Simulation summary

Within GGA-PBE, Al8 Mn4 Ti1 (I4/mmm, No. 139) is found to have a mean atomic volume of 14.0 Å^3/atom. Ni1 Pd1 Te4 (P2/m, No. 10) was studied in MS2 (remark: doubtful: it includes the strain energy of another functional's geometry), where its ΔHf equals -0.34 eV atom⁻¹. Within LDA, ordered SrI0.25Cl1.75 (Pm, No. 6) (using the Ba4ICl7 cell parameters) is found to have a mean distance to the closest neighbouring atom of 2.961 Å and an average of the 9 shortest interatomic distances from the Sr site of 3.231 Å. Within MACE-MPA-0 (machine-learned potential), Co3 Pt2 W5 (P4/mmm, No. 123) is found to have a bulk modulus K of 312 GPa. Within GGA-PBE, Al1 Au1 O12 Sb4 (P2/m, No. 10) (+0.8% (010) biaxial strain) is found to have a cell parameter a of 4.609 Å, a length of lattice vector b of 9.275 Å, a lattice parameter c of 5.289 Å, a volumetric mass density of 6.633 g cm⁻³, a mean distance to the closest neighbouring atom of 2.032 Å and a shortest O–neighbor distance in the first coordination shell of 1.973 Å. elemental rhodium (Rh) (Fm-3m, No. 225) was studied in r²SCAN, where its electronic density of states near the Fermi level (within about 0.2 eV) equals 1.247 states/eV per atom, its average vF equals 6.344 10⁵ m/s, its VRH shear modulus G equals 164.3 GPa, its Hill Young's modulus EH equals 412.8 GPa, its C11 equals 449.2 GPa and its C12 equals 199.3 GPa. In experiments on it, the shear modulus is 147 GPa (fcc), the Young's modulus is 386.4 GPa (fcc, annealed), the C11 is 413 GPa (single crystal) and the C12 is 193.5 GPa (single crystal, 300 K). Within GGA-PBE, Nb1 O4 Ti1 (P21, No. 4) is found to have a mean atomic volume of 10.5 Å^3/atom. Al2 Ca1 Hf1 O6 (R32, No. 155) was studied in SevenNet-l3i5 (machine-learned potential), where its mean atomic volume equals 10.0 Å^3/atom. Within GGA-PBE, Co6 Ir1 Mn4 Si6 (Im-3m, No. 229) is found to have a magnetic moment per atom of 0.77 μB per atom. Within PBE+D3(BJ), ordered GaTe0.5Se0.5 (P3m1, No. 156) (at p = 2 GPa) is found to have a cell parameter a of 3.885 Å, a lattice parameter c of 31.42 Å, a volumetric mass density of 5.597 g cm⁻³, a mean distance to the closest neighbouring atom of 2.493 Å, a shortest Ga–neighbor distance in the first coordination shell of 2.414 Å and a maximum distance from Ga to its first-shell neighbors of 2.621 Å. Cu3 Hf4 O12 Sn1 (Im-3, No. 204) was studied in MACE-MPA-0 (machine-learned potential), where its bulk modulus K equals 194 GPa. La1 Nd1 O3 (P3m1, No. 156) was studied in GGA-PBE, where its magnetic moment per atom equals 0.60 μB per atom. Ag1 Ga6 Ir1 (P-6m2, No. 187) (at p = 2 GPa) was studied in SCAN, where its calculated bandgap equals 0.00 eV. Within GGA-PBEsol, hexagonal Ti3Sn (at p = 9 GPa) is found to have a calculated bandgap of 0.00 eV. Co1 Mn1 Pd1 Pt1 (Pmm2, No. 25) was studied in GGA-PBEsol (remark: not the ground state), where its magnetic moment per atom equals 1.57 μB per atom. TaVS5 (I4mm) (at 0.5 GPa) was studied in MACE-MPA-0 (machine-learned potential), where its mean atomic volume equals 32.2 Å^3/atom. Within GGA-PBEsol, ordered In0.25Sc0.5Al0.25N (P-4m2, No. 115) is found to have a mean atomic volume of 13.5 Å^3/atom. O2 Sb2 W1 Zr1 (Cm, No. 8) was studied in GGA-PBE, where its volumetric mass density equals 6.827 g cm⁻³, its mean distance to the closest neighbouring atom equals 2.239 Å, its cell parameter a equals 19.55 Å, its length of lattice vector b equals 3.723 Å, its lattice parameter c equals 7.900 Å and its cell angle beta (conventional cell) equals 111.3 deg. Within LDA, Al3PAs2 (Imm2) is found to have a mean atomic volume of 21.7 Å^3/atom. Zr5TiN6 (C2/m) was studied in PW91 (remark: doubtful: it includes the strain energy of another functional's geometry), where its ΔHf equals -1.77 eV atom⁻¹. ordered Ba0.5Sr0.5F2 (P4/mmm, No. 123) (+2% (100) biaxial strain, out-of-plane dimension fixed) was studied in PBE+D3(BJ), where its calculated lowest direct bandgap equals 6.419 eV. C5 Hf2 Nb1 Ta2 (R-3m, No. 166) (+2% (0001) biaxial strain) was studied in GGA-PBE, where its electronic density of states near the Fermi level (within about 0.2 eV) equals 0.254 states/eV per atom, its strain energy per atom equals 16.92 meV/atom and its average in-plane stress (tensile positive) equals 11.39 GPa. Within GGA-PBE, Ga1 Mn3 (P21/m, No. 11) (+1% (010) biaxial strain, out-of-plane dimension fixed) is found to have a mean distance to the closest neighbouring atom of 2.495 Å, a shortest Ga–neighbor distance in the first coordination shell of 2.542 Å and a maximum distance from Ga to its first-shell neighbors of 2.688 Å. Within GFN1-xTB (tight binding), ordered AlP0.5As0.25Sb0.25 (Pmm2, No. 25) (at p = 4 GPa) is found to have a minimum optical phonon frequency ω_min at the Γ point (imaginary modes negative) of -33.03 1/cm. Within GFN1-xTB (tight binding), ordered GaP0.25As0.75 (Pc, No. 7) (+3% (010) biaxial strain, out-of-plane dimension fixed) is found to have a strain energy per atom of 17.47 meV/atom and an average in-plane stress (tensile positive) of 3.685 GPa. Bi1 Li2 Nb1 O6 (P4/m, No. 83) (at p = 4 GPa) was studied in r²SCAN+SOC, where its calculated lowest direct bandgap equals 0.733 eV. Na1 S1 Sb1 Te1 (Pmm2, No. 25) was studied in CHGNet 0.3.0 (machine-learned potential), where its mean atomic volume equals 28.0 Å^3/atom. CdZnO2 (P-4m2) (+1.5% uniaxial strain along [100]) was studied in revPBE+D3, where its mean atomic volume equals 14.6 Å^3/atom. Within vdW-DF-C09, YAlGa (Cmcm) is found to have a calculated bandgap of 0.00 eV. defect chalcopyrite CdGa2Se4 (I-4) (+1.5% biaxial strain in the (110) plane) was studied in r²SCAN, where its lattice parameter c equals 10.97 Å, its volumetric mass density equals 5.058 g cm⁻³, its mean distance to the closest neighbouring atom equals 2.461 Å, its shortest Cd–neighbor distance in the first coordination shell equals 2.663 Å, its maximum distance from Cd to its first-shell neighbors equals 2.677 Å and its out-of-plane strain ε⊥ for the (110) orientation equals -0.979 %. Experiment gives unstrained CdGa2Se4 (I-4) a = 5.743, c = 10.756 Å (structure refinement). Experiment gives unstrained CdGa2Se4 (defect chalcopyrite, I-4) a density of 5.32 g/cm³. Lu1 Sc1 Se8 Ta2 (Cm, No. 8) (-3% (010) biaxial strain) was studied in GGA-PBE, where its mean atomic volume equals 26.5 Å^3/atom. Within rigid-ion Morse (force field), ordered Mg0.8Zn0.2O (R-3m, No. 166) (-1.5% (10-10) biaxial strain) is found to have a mean atomic volume of 9.2 Å^3/atom.